First-principles data

DFT (r2SCAN) run on Co₃Ni₂ in C2/m, monoclinic finished: volume per atom = 11 Å³/atom
HISS run on MgCd3Te4 in P-43m finished: volume per atom = 34 Å³/atom
DFT (r2SCAN) run on BaAlF₆ in Fm3̄m, cubic finished: volume per atom = 21 Å³/atom
PET-MAD-S 1.6+D3(BJ) (machine-learned potential) run on LaY₃TeSe₃At₄ in Cm, monoclinic finished: ΔEf = -1.8 eV/atom
hybrid DFT (HSE06) run on Lu₂AsBi in R3̄m, rhombohedral, (0001) in-plane biaxial strain of +2.4%, no out-of-plane cell relaxation finished: lowest optical phonon frequency at Γ (imaginary shown as negative) = 75.59 1/cm
rVV10 run on Cu3Au-type Pt₃Pb finished: lowest optical phonon frequency at Γ (imaginary shown as negative) = 73.77 1/cm
DFT (PBEsol) run on TaW3Rh2 in Cmmm finished: mean density of states in a window of roughly ±0.2 eV centred on EF = 0.530 states/eV per atom, GH = 65.87 GPa, Young's modulus (Voigt–Reuss–Hill average) = 184.0 GPa, intraband plasma frequency ωp (isotropic average) = 6.093 eV, direction-averaged ρλ = 9.033 10⁻¹⁶ Ω m², Poisson's ratio νH in the Hill approximation = 0.397
DFT (PBEsol) run on ordered Sr₀.₅Ca₀.₅Cl₂ in P4/nmm, tetragonal, m/n superlattice, m = 2, n = 2 (remark: doubtful) finished: hole effective mass mh* harmonically averaged over directions = 0.997 m₀
MS2 run on Sc2VAlN in P4/mmm finished: ΔEf = -0.9 eV/atom
HSE06+BSE run on Mg₂GeO₄ in Imma, orthorhombic finished: refractive index at 589 nm including excitonic effects = 1.857; vs experimental value: Mg2GeO4 (Fd-3m): refractive index = 1.769 (powder, at 589 nm, grain immersion in white light)
hybrid DFT (HSE06) run on CaMg₂Al₂ in I4/mmm, tetragonal (remark: without LO-TO splitting) finished: maximum zone-center phonon frequency (no LO-TO splitting) = 358 1/cm
rMS-RPBEl run on SrAlGa₄ in P6/mmm, hexagonal finished: volume per atom = 21 Å³/atom
DFT (PBEsol) run on Ba₂ZrSnO₆ in P4/mmm, tetragonal (remark: without LO-TO splitting) finished: maximum zone-center phonon frequency (no LO-TO splitting) = 712 1/cm
PET-OMAD-S (machine-learned potential) run on ordered Rb₀.₂₅K₀.₂₅Na₀.₅Mg₀.₂₅Zn₀.₇₅P in Cm, monoclinic finished: GH = 19.02 GPa, Young's modulus (Voigt–Reuss–Hill average) = 46.75 GPa, highest zone-center phonon frequency of the computed cell = 339.9 1/cm, ΔE_mix vs. Fmm2 K₂Na₂MgZn₃P₄ and Fmm2 Rb₂Na₂MgZn₃P₄ = 2.558 meV atom⁻¹, Poisson's ratio νH in the Hill approximation = 0.229, polycrystalline longitudinal sound velocity = 4.089 km/s
HISS run on D019 Fe₃Ga, +1.6% axial strain in the [0001] direction (remark: doubtful) finished: volume per atom = 13 Å³/atom; vs experimental value: unstrained Fe3Ga (Pm-3m): volume = 12.67 Å³/atom (diffraction)
DFT (PBEsol) run on In₂Ga₅N₇ in R3m, rhombohedral finished: GH = 80.57 GPa, Young's modulus (Voigt–Reuss–Hill average) = 208.2 GPa, elastic constant C11 = 293.9 GPa, elastic constant C12 = 105.3 GPa, elastic constant C13 = 87.88 GPa